r2SCAN+D3(BJ)-ATM run on Ba6NO3F2 [C2/m], (010) surface, 5.9 Å film finished: electron work function = 2.2 eV
HSE06 hybrid DFT run on InAl₅N₅P [#8] finished: computed widest DOS gap near the Fermi level EF = 0.816 eV, computed electronic gap between occupied and empty levels = 0.816 eV
r2SCAN meta-GGA run on Ge6SiC [Cm], (010) surface, 9.4 Å film finished: mean NN distance = 2.183 angstrom, height difference between the highest and lowest nuclei in the film = 8.698 angstrom, shortest nearest-neighbor distance = 1.830 angstrom
HSE12s run on rubidium aluminate(110) slab [#122], thickness t = 11.9 Å finished: CBM depth below vacuum = 1.2 eV
optB86b-vdW run on Pt2Ni [I4/mmm], (100) surface, 8.1 Å film finished: magnetization M = 0.4 μB/atom
r2SCAN+D3(BJ) run on MgVI₄ [#10], two-dimensional crystal, 2L finished: magnetization M = 0.5 μB/atom
DFT (PBEsol) run on tungsten(VI) oxide [#113], neutral W monovacancy, periodic cell with 32 atoms finished: computed widest DOS gap near the Fermi level EF = 1.473 eV, computed electronic gap between occupied and empty levels = 0.129 eV [measured: undoped WO3 (phase not stated): band gap 2.8 eV (orthorhombic)]
PET-OMAD-S (machine-learned potential) run on Ti2Pd9Al [P4/mmm], Ga substituting for Al, 1 in 4 finished: substitution energy = 0.6 eV
r2SCAN meta-GGA run on TiTaCo₂Al₄ [#99], vanadium substituting for Ta, 1 out of 4 finished: length of lattice vector a = 3.822 angstrom, lattice parameter c = 7.787 angstrom, mean dopant-site bond length (CN = 12) = 2.690 angstrom, ΔV_atom/V_atom = -1.167 %
DFT (PBEsol) run on Pb₃S₂Br₂ [#12] finished: directional harmonic mean hole mass ⟨1/mh*⟩⁻¹ = 0.389 m0
AM05 run on Fe₅Al₃ [#229], Pb substituting for Al, 1 out of 12 finished: DOS near EF (about ±0.4 eV) = 1.068 states/eV per atom, spin polarisation of the electronic states near the Fermi level = -25.74 %, total magnetic moment per cell = 17.6 μ_B, largest single-site spin moment (m_max) = 2.262 μ_B
HSE06 hybrid DFT run on digallium pentatelluride(101) slab [#87], thickness t = 10.3 Å finished: computed lowest direct band-gap energy E_dir = 1.691 eV [measured: Ga2Te5 (I4/m): smallest direct gap 1.36 eV (film, optical absorption corrected for scattering)]